DFT results

Formula; Space group; Theory; Remark; Isotropic shear modulus [GPa]; Isotropic Young's modulus [GPa]; Isotropic Poisson's ratio; Elastic constant C11 [GPa]; Elastic constant C12 [GPa]; Elastic constant C13 [GPa]; experiment
B20 CoSi; P2₁3, no. 198; r²SCAN0; -; 116; 296; 0.271; 348; 149; 149; C11 = 354.3 GPa (single crystal, 6.5 K, sound velocities), C12 = 131.3 GPa (single crystal, 300 K)
CoCO3; R-3c; revPBE+D3; D3 may have made this false; 54.5; 142; 0.303; 235; 106; 73.4; -